Computed values

When PtN2 in Pa-3 is calculated with HISS+SOC, the theoretical band gap is 3.60 eV.

When TaSe2 in R-3m is calculated with HSEsol+SOC, the theoretical band gap is 0.00 eV. Experimentally, TaSe2 (P63/mmc) has a band gap of 0 eV (a metal, no gap).

When CoPtGe in F-43m is calculated with optB86b-vdW, the theoretical band gap is 0.00 eV.

When ZrOsIrAl in F-43m (on the lattice of TiOsIrAl) is calculated with DFT-HSE06, the theoretical band gap is 1.25 eV.

We ran HSEsol on K2PBr5 in C2 and found that its theoretical band gap is 2.86 eV.

When fluorite-type CoSi2 (-1% isotropic strain within the (001) plane) is calculated with DFT-HSE06, the theoretical band gap is 0.00 eV.

We ran N12-SX on Mg3Zn3S2Te3Se in Cm and found that its theoretical band gap is 2.58 eV.

When 2H-WS2 in P6_3/mmc is calculated with evGW0@r2SCAN, the theoretical band gap is 1.52 eV. When it is measured, the band gap is 1.35 eV (2H).

When SrAu2CuGe in Imm2 is calculated with DFT-HSE06, the theoretical band gap is 0.00 eV.

When In2GeCl2Br2 in Immm is calculated with M08-HX, the theoretical band gap is 4.26 eV.

We ran vdW-DF2 on LiAgAlGaS4 in I-4 and found that its theoretical band gap is 1.33 eV.

We ran DFT-PBEsol on Ga4AlBN6 in R3 (at a pressure of 8 GPa) and found that its theoretical band gap is 2.91 eV.

We ran DFT-PBEsol on MnNi7 in Fm-3m (-2.25% biaxial strain in the (001) plane) and found that its theoretical band gap is 0.00 eV.

When Co7Al in Fm-3m (-0.75% strain applied along the [001] axis) is calculated with PBEsol+SOC, the theoretical band gap is 0.00 eV.

When TiTe4 in P4/mcc is calculated with DFT-PBEsol, the theoretical band gap is 0.00 eV.

When NiCr2SnO6 in R3 is calculated with PBEsol+DMFT, the theoretical band gap is 2.79 eV.